Computed values

Within PBEsol, Ti3Ta5C4 (P3m1) is found to have a density of states within about 0.4 eV of the Fermi level of 0.638 states/eV per atom.

Within PBEsol, InScO3 (#161) (+2.4% isotropic strain within the (0001) plane) is found to have a mean in-plane stress, positive in tension of 7.556 GPa.

Within SevenNet-l3i5 (machine-learned potential), anatase-type zirconium oxide (#141) is found to have a shear modulus (Hill average) of 36.77 GPa, a Young's modulus (Hill average) of 103.1 GPa, an energy relative to the P21/c structure of 14.88 meV/atom, a Poisson's ratio (Hill average) of 0.402, a longitudinal speed of sound in a polycrystal of 6.984 km/s and a transverse speed of sound in a polycrystal of 2.831 km/s. In experiments on ZrO2 (monoclinic, P21/c), the shear modulus is 97 GPa (polycrystal, extrapolated to zero porosity). In experiments on ZrO2 (phase not stated), the Young's modulus is 210 GPa (approximate), the Poisson's ratio is 0.31 (engineering ceramic), the longitudinal speed of sound is 7020 m/s, or 7.02 km/s (ceramic, sample density 5.70 g/cm3) and the transverse speed of sound is 3660 m/s, or 3.66 km/s (ceramic, sample density 5.70 g/cm3).

AlGa2Sb3 (#12) (-2% isotropic strain within the (001) plane) was studied in r²SCAN, where its calculated band gap equals 0.00 eV.

Within rev-vdW-DF2, nickel monosilicide (#59) (remark: doubtful: it relaxed to a cell whose proportions differ from the given one's by over 8%) is found to have a volume of 11.7 Å³/atom. Measurements on NiSi (Pnma) find a volume of 12.10 Å³/atom (diffraction).

Within PBE, a 2D slab of WNbSe4 (in the NbWS4 lattice) is found to have a density of states within about 0.2 eV of the Fermi level of 0.648 states/eV per atom.

Within r²SCAN, Mo3WN4 (#164) (-0.75% [0001] uniaxial strain) is found to have a mean transverse strain of 0.193 %.

Within GW (G₀W₀@PBE), B2NP (#160) (+3% isotropic strain within the (0001) plane) is found to have a calculated band gap of 1.63 eV.